HSE06 hybrid DFT predicts that Sr2CaAlN3 [P4/mmm] (remark: doubtful: it includes the strain energy of another functional's geometry) has an E_form of -0.64 eV/atom. HSE06 hybrid DFT gives WVN [P3m1] an E_form of -0.42 eV/atom. Experimentally, Cu2ZnSnS4 (I-4) has a formation enthalpy of -467.6 kJ/mol. HSE06 hybrid DFT predicts that stannite Cu2ZnSnS4 has an E_form of -0.59 eV/atom. r2SCAN+D3(BJ)-ATM gives HfPdGeSi [Pmn21] an E_form of -0.43 eV/atom.